DFT results

CaAlO(BO3) (space group Ccc2) by DFT (r2SCAN) => F_vib(50 K) 96 meV per atom, F_vib(100 K) 95 meV per atom, F_vib(200 K) 88 meV per atom, F_vib(298 K) 75 meV per atom, F_vib(600 K) 5 meV per atom, F_vib(1000 K) -139 meV per atom
half-Heusler TmNiSb by DFT (r2SCAN) (remark: signs depend on the cell's orientation) => ionic contribution to the Pockels coefficient r41 -0.73 pm/V
KNaMoO2F4 (space group P4/nmm) by DFT (r2SCAN) (remark: has imaginary modes) => frequency of the most unstable phonon mode -102 cm⁻¹, phonon cutoff frequency 956 cm⁻¹, highest Γ-point LO phonon wavenumber 956 cm⁻¹
layered antiperovskite Li7O2Br3 (space group I4/mmm) by DFT (r2SCAN) => minimum lithium–oxygen bond distance d_min 1.89 Å, minimum lithium–bromine bond distance d_min 2.78 Å
monoclinic Nb3Sb3O13 (space group Cm) by DFT (r2SCAN) => mean optical dielectric constant 4.56
CaSn(AsO4)2 (space group C2/m) by DFT (r2SCAN) (remark: has imaginary modes) => frequency of the most unstable phonon mode -38 cm⁻¹, phonon cutoff frequency 961 cm⁻¹, highest Γ-point LO phonon wavenumber 961 cm⁻¹
tetragonal ZnBeSi2N4 (space group I-4), at 300 kelvin by DFT (r2SCAN) => lattice thermal conductivity κL in the a direction 49 W/(m K), κL along b 49 W/(m K), κ_lat (c axis) 61 W/(m K)
cotunnite-type europium(II) chloride, at 300 kelvin by r²SCAN+rVV10 => force from third-order IFCs as % of that from second-order IFCs at classical thermal displacements 20, percentage share of four-phonon interactions in the scattering of heat-conducting phonons 17, off-diagonal contribution to lattice thermal conductivity in percent 22
orthorhombic PbLa3VO8 (space group Cmcm) by DFT (r2SCAN) => Frohlich constant for electrons 5.66, mean longitudinal optical phonon energy 51 meV
α-vanadium pentoxide (space group Pmmn), hole carriers by HSE06 + spin-orbit coupling => thermopower S with 1e+18 carriers/cm³ at 300 K 694 μV K⁻¹, thermopower S with 1e+19 carriers/cm³ at 300 K 496 μV K⁻¹, thermopower S with 1e+20 carriers/cm³ at 300 K 300 μV K⁻¹, thermopower S with 1e+21 carriers/cm³ at 300 K 124 μV K⁻¹
tetragonal La2InO2 (space group I4/mmm) by DFT (r2SCAN) => centroid of the phonon DOS 205 cm⁻¹, Debye temperature from the mean phonon frequency 393 K, widest gap in the phonon density of states 60 cm⁻¹, E_ZPE 38.1 meV per atom, specific heat at constant volume at 298 K 0.263 J/(g K)
tetragonal CrPd5As (space group P4/mmm), Cr(2p) photoemission peak, reference: chromium, in space group 229 by DFT (r2SCAN) => binding energy with respect to EF 574.80 eV, core-level binding energy shift 0.54 eV, initial-state shift -1.78 eV, core-hole screening contribution to the binding energy shift 2.32 eV
orthorhombic Ba2MgP2 (space group Cmc21) by r²SCAN+rVV10 and r²SCAN => elastic tensor component C44 23.3 GPa, elastic tensor component C55 33.0 GPa, elastic tensor component C66 30.1 GPa
cubic Dy2O3 (dysprosium oxide) (space group Ia-3) by DFT (r2SCAN) => atomic volume 15 Å³ per atom [experiment: volume = 15.01 Å³/atom (diffraction)]
triclinic Na2BSO4F3 (space group P-1) by hybrid DFT (HSE06) => ε∞ 2.02, refractive index (RI) 1.42, optical anisotropy Δn 0.016, optical reflectivity at photon energies below Eg 0.030, electronic dipole polarizability 7.86 Å³ per formula unit
rhombohedral AgRhSe2 (space group R-3m) by HSE06 + spin-orbit coupling => undoped electrical conductivity over relaxation time along the a axis at 600 K 0.0096 ×10¹⁸ per Ω m s, undoped electrical conductivity over relaxation time along the a axis at 900 K 0.18 ×10¹⁸ per Ω m s, undoped electrical conductivity over relaxation time along the c axis at 600 K 0.011 ×10¹⁸ per Ω m s, undoped electrical conductivity over relaxation time along the c axis at 900 K 0.19 ×10¹⁸ per Ω m s